Simulation summary

## ZrRuCl6 (zirconium ruthenium chloride) (space group #157)
hybrid DFT (HSE06) results
calculated smallest direct gap: 3.084 eV

## wurtzite BeSe (space group P63mc)
PBEsol on HSE06 bands+SOC results
hole mobility at 300 K (mean over directions): 361.2 cm²/(V s)
hole mobility at 300 K (in the basal plane): 447.4 cm²/(V s)
hole mobility at 300 K (along c): 188.9 cm²/(V s)

## CsLiCdTeSe (space group C2221)
hybrid DFT (HSE06) results
mean distance from Se to its 4 nearest neighbours: 2.665 Å

## As2 Ga5 In1 P4 (space group #156), on the lattice of InAl5P4As2
GW (G0W0@PBEsol) results
calculated band gap: 1.07 eV

## NaCdI3 (sodium cadmium iodide) (space group #12)
N12-SX results
calculated band gap: 2.98 eV

## ordered PdAl0.5Ga0.5 (space group #123)
DFT (PBEsol) results
energy of formation: -0.74 eV per atom

## VSiGe (space group P3212)
DFT (r2SCAN) results
density of states within about 0.2 eV of the Fermi level: 0.535 states/eV per atom

## Ag1 As1 F6 Rb2 (space group #225)
DFT (PBEsol) results
remark: without LO-TO splitting
top optical phonon: 459 cm⁻¹

## RbCsMgBrCl3 (space group I4mm), +3% biaxial strain in the (001) plane
DFT (PBEsol) results
lowest optical phonon at the zone centre (negative if imaginary): 44.26 cm⁻¹

## Heusler ScCu2In
r²SCAN+SOC results
calculated band gap: 0.00 eV

## Ge1 Na1 P1 (space group #186)
DFT (PBEsol) results
remark: without LO-TO splitting
top optical phonon: 370 cm⁻¹

## Cu1 Ga1 Hg2 S2 Te2 (space group #5)
HSEsol results
mean electron mass: 0.08 electron masses

## Hg1 Pb3 S3 Se1 (space group #160)
DFT-LDA results
volume: 23.9 Å³ per atom

## intermetallic NbVFe (space group #74)
DFT (PBEsol) results
elastic Debye temperature: 416.8 K

## Cu3Au-type Pt3Sn
BEEF-vdW results
volume: 17.0 Å³ per atom
observed: volume = 16.00 Å³/atom (diffraction)

## Ge1 O6 Ru2 (space group #162)
DFT (r2SCAN) results
lowest optical phonon at the zone centre (negative if imaginary): 94.53 cm⁻¹